Simulation summary

Ge4Te3Se (Pm-3m) by PBEsol => heat of formation -0.10 eV/atom
AlSn3V12 (Pmmm), biaxial ε∥ = +1.5%, (100) plane by r2SCAN => d_max from Al to its first coordination shell 2.738 angstrom, out-of-plane strain ε⊥ for the (100) orientation -1.719 %
Mg3S2Te (P3m1) by SevenNet-0 (machine-learned potential) => elastic tensor component C44 14.40 GPa, isotropic Poisson ratio (VRH) 0.328, polycrystalline longitudinal sound velocity 4.848 km s⁻¹, transverse elastic wave velocity in the polycrystal 2.452 km s⁻¹, Debye temperature derived from elastic moduli 274.5 K
Al3Cu4Ru3 (Pm), external pressure of 2.5 GPa by LDA => D(E) averaged from about 0.2 eV below to about 0.2 eV above EF 0.492 states/eV per atom
InAlO3 (R-3) by MACE-MPA-0 (machine-learned potential) => incompressibility 186 GPa
MgAl2HfO6 (R32) by PBE => heat of formation -2.98 eV/atom
Cd2O8SSe (Amm2), with the lattice vectors of Cu2SeSO8 by HSE06 => calculated smallest direct gap 5.043 eV
AsIn (P6_3mc), with the lattice vectors of InSb by PET-OMat-S+D3(BJ) (machine-learned potential) => elastic tensor component C44 19.38 GPa, isotropic Poisson ratio (VRH) 0.059, polycrystalline longitudinal sound velocity 3.200 km s⁻¹, transverse elastic wave velocity in the polycrystal 2.191 km s⁻¹, Debye temperature derived from elastic moduli 216.9 K [expt.: unstrained AsIn (F-43m): Poisson's ratio 0.3, longitudinal speed of sound 4.35 km/s, transverse speed of sound 2.35 km/s; unstrained AsIn (sphalerite, F-43m): Debye temperature 262 K (0 K)]
ordered GeS1.5Se0.5 (P3m1) by MACE-MPA-0+D3(BJ) (machine-learned potential) => softest optical mode frequency at q = 0 (negative if unstable) 16.05 1/cm
Hf2ZrTiS8 (P2/m), +3% uniaxial strain along [010] by PBE+D3(BJ) (remark: without LO-TO splitting) => highest-frequency Γ mode without LO–TO splitting 335 1/cm
HgBa2Ca2Pd3O8 (P4/mmm) by PBEsol => V/N 15.7 Å³ per atom
FNPbSr (R3m), with the lattice vectors of BaSrNF by MS2 => calculated band-gap energy 0.97 eV
Al2Sn (Immm), biaxial ε∥ = +1.6%, (010) plane by PET-OMAD-S (machine-learned potential) => V/N 20.2 Å³ per atom
C15 Ni2Sc, biaxial ε∥ = +1%, (001) plane by r2SCAN => V/N 13.5 Å³ per atom [expt.: unstrained Ni2Sc (Fd-3m): volume 13.72 Å³/atom (diffraction)]
ordered Sn0.375Si0.125Ge0.5 (Amm2), +0.8% [001] uniaxial strain by PBE => d_max from Sn to its first coordination shell 2.795 angstrom, mean lateral strain ε_lat -0.238 %
cubic Na3SbSe4, biaxial ε∥ = +2.4%, (001) plane by SevenNet-0 (machine-learned potential) => strain energy Es 2.999 meV per atom, mean biaxial stress (tension positive) 0.733 GPa
AlCNbTi (P-6m2) by TPSS => V/N 14.2 Å³ per atom
ordered W0.5Mo0.5O3 (P4/nmm), P4/nmm configuration, 100% heteroatomic pairs by PBEsol => lattice parameter a 5.287 angstrom, lattice parameter c 7.977 angstrom, volumetric mass density 5.596 g/cm^3, average nearest-neighbor distance ⟨dNN⟩ 1.810 angstrom
WC-type CV by LDA => D(E) averaged from about 0.2 eV below to about 0.2 eV above EF 1.104 states/eV per atom, average vF 2.523 10⁵ m/s, maximum local spin moment 0.001 μ_B
rock-salt TiN (Fm-3m) by PBEsol (remark: without LO-TO splitting) => highest-frequency Γ mode without LO–TO splitting 536 1/cm
HfO6Si2 (C2) by r2SCAN => reciprocal of the direction-averaged inverse hole effective mass 3.514 m_0
Ni3CuSnP10 (R3m) by PBE => heat of formation -0.16 eV/atom
Ge2Si4Ta3 (Fmm2) by MACE-MPA-0 (machine-learned potential) => heat of formation -0.32 eV/atom
ordered Mg0.8Cd0.2O (Immm), external pressure of 8 GPa by PBEsol => calculated smallest direct gap 3.046 eV